{"formula": "Pb3S2Se", "sg": "Immm", "case": "ε_[100] = +1.5%, uniaxial", "xc": "GGA-PBEsol", "remark": "doubtful: the gap is so narrow that the bands may be crossed or inverted", "theoretical smallest direct gap [eV]": 0.184}
{"formula": "Sr2RuNbO6", "sg": "C2/m", "xc": "MACE-MPA-0 (machine-learned potential)", "compression modulus [GPa]": 153}
{"formula": "molybdenum(IV) telluride", "case": "atomically thin sheet, ε_biax = +3% in plane", "xc": "r²SCAN", "theoretical E_gap [eV]": 0.0}
{"formula": "zincblende gallium monoarsenide", "case": "ε_[001] = -1%, uniaxial", "xc": "Tersoff (force field)", "volume [Å3/atom]": 22, "experiment": "unstrained GaAs (F-43m): volume 22.59 Å³/atom (diffraction)"}
{"formula": "NbMoAl6", "sg": "Cmmm", "xc": "WC", "electronic density of states near the Fermi level (within about 0.2 eV) [states/eV per atom]": 0.399}
{"formula": "La2LuTaO7", "sg": "Cmmm", "xc": "GGA-PBE", "electron band mass [m_0]": 0.58}
{"formula": "RuCo3Si8", "sg": "C2/m", "case": "at 5 gigapascals", "xc": "GGA-PBE", "volume [Å3/atom]": 13}
{"formula": "RuFe", "sg": "Cm", "xc": "MACE-MPA-0 (machine-learned potential)", "Voigt–Reuss–Hill shear modulus [GPa]": 95.72, "VRH Young's modulus [GPa]": 244.2, "Poisson's ratio (Voigt–Reuss–Hill average)": 0.276, "aggregate compressional wave velocity VP [km s⁻¹]": 5.493, "shear sound speed (polycrystalline) [km s⁻¹]": 3.057, "θD from elastic constants [K]": 434.2}
{"formula": "hafnium dioxide", "sg": "P4_2/nmc", "case": "ε_[001] = +1%, uniaxial", "xc": "GGA-PBE", "volume [Å3/atom]": 11, "experiment": "unstrained HfO2 (P21/c): volume 11.53 Å³/atom (diffraction)"}
{"formula": "FeRhPtAl", "sg": "Pmmm", "case": "ε_[010] = +3%, uniaxial", "xc": "DFT-LDA", "electronic density of states near the Fermi level (within about 0.2 eV) [states/eV per atom]": 1.003, "average vF [10⁵ m/s]": 2.497, "DOS spin polarization near EF [%]": -76.43, "maximum local spin moment [μB]": 2.855}
{"formula": "NaSr2OsS6", "sg": "Fm-3m", "xc": "SevenNet-l3i5 (machine-learned potential)", "formation energy from the elements [eV atom⁻¹]": -0.7}
{"formula": "Ru2NiAl3", "sg": "Cmmm", "case": "(001) plane strained biaxially by -1.5%", "xc": "GGA-PBE", "remark": "doubtful: the average over energy may be far from the value at the Fermi level itself, and can even change the other way", "electronic density of states near the Fermi level (within about 0.2 eV) [states/eV per atom]": 0.240}
{"formula": "cubic perovskite strontium titanium oxide", "xc": "HSE", "theoretical smallest direct gap [eV]": 3.742, "experiment": "smallest direct gap 3.75 eV (cubic perovskite, Γ-Γ)"}
{"formula": "HfMn6Sn6", "sg": "P6/mmm", "case": "ε_[0001] = +1.5%, uniaxial", "xc": "GGA-PBEsol", "electronic density of states near the Fermi level (within about 0.4 eV) [states/eV per atom]": 0.552, "DOS spin polarization near EF [%]": -2.71, "maximum local spin moment [μB]": 2.285, "energy relative to the unstrained structure [meV atom⁻¹]": 2.677, "uniaxial stress σ (positive in tension) [GPa]": 3.609, "experiment": "unstrained HfMn6Sn6 (P6/mmm): ordered moment 2.18 μB (for Mn, at 2 K, by neutron diffraction)"}
{"formula": "SnO", "sg": "Pmn21", "case": "-1% biaxial strain in the (010) plane", "xc": "r2SCAN+rVV10", "theoretical E_gap [eV]": 1.7, "experiment": "unstrained SnO (P4/nmm): band gap 0.7 eV"}
{"formula": "ScInO3", "sg": "P6_3/mmc", "xc": "GGA-PBEsol", "volume [Å3/atom]": 13}
{"formula": "Nb3MoO6", "sg": "R3", "xc": "DFT-LDA", "electronic density of states near the Fermi level (within about 0.2 eV) [states/eV per atom]": 0.668}
{"formula": "ZrTiO4", "sg": "P-4m2", "case": "at 2 GPa", "xc": "SevenNet-0 (machine-learned potential)", "volume [Å3/atom]": 11}
{"formula": "In3B4N7", "sg": "Cm", "case": "at 2 gigapascals", "xc": "rVV10", "hole effective mass (harmonic mean over directions) [m_0]": 1.546}
{"formula": "MoNi4", "sg": "I4/m", "xc": "GGA-PBEsol", "electronic density of states near the Fermi level (within about 0.2 eV) [states/eV per atom]": 1.017}
{"formula": "ZnSn2O3", "case": "atomically thin sheet", "xc": "HSE", "IP [eV]": 5.5}
{"formula": "LaBiAl2O6", "sg": "P4_2/mcm", "xc": "DFT-LDA", "volume [Å3/atom]": 10}
{"formula": "platinum monosilicide", "sg": "P4/nmm", "xc": "GGA-PBEsol", "Fermi-level density of states [states/eV per atom]": 0.119}
{"formula": "AgAs2", "sg": "Pnnm", "xc": "r²SCAN", "electronic density of states near the Fermi level (within about 0.2 eV) [states/eV per atom]": 0.236}
{"formula": "WMoSe4", "case": "sheet", "xc": "GGA-PBE", "hole effective mass (harmonic mean over directions) [m_0]": 0.517}
{"formula": "HfWVC3", "sg": "P-3m1", "case": "ordering with P-3m1 symmetry, 0% of pairs unlike", "xc": "RPBE", "electronic density of states near the Fermi level (within about 0.4 eV) [states/eV per atom]": 0.439}
{"formula": "Rb2PtC2", "sg": "P-3m1", "xc": "GGA-PBE", "Voigt–Reuss–Hill shear modulus [GPa]": 16.63, "VRH Young's modulus [GPa]": 43.26, "elastic stiffness constant C11 [GPa]": 35.25, "elastic stiffness constant C12 [GPa]": 16.31, "elastic stiffness constant C13 [GPa]": 7.25}
{"formula": "3C-SiC", "sg": "F-43m", "xc": "PW91", "theoretical E_gap [eV]": 1.4, "experiment": "band gap 2.4 eV (cubic 3C zincblende)"}
{"formula": "Mn3CoSi4", "sg": "R3", "case": "ε_[0001] = -2%, uniaxial", "xc": "PET-OMat-S (machine-learned potential)", "energy relative to the unstrained structure [meV atom⁻¹]": 4.841, "uniaxial stress σ (positive in tension) [GPa]": -6.870}
{"formula": "copper", "sg": "Fm-3m", "xc": "AM05", "volume [Å3/atom]": 11, "experiment": "volume 11.81 Å³/atom (diffraction)"}
{"formula": "MnFeCo3Pt3", "sg": "P4mm", "xc": "r²SCAN", "theoretical E_gap [eV]": 0.0}
{"formula": "VTaC2", "sg": "P-6", "xc": "r²SCAN", "remark": "doubtful: it includes the strain energy of another functional's geometry", "formation energy from the elements [eV atom⁻¹]": -0.1}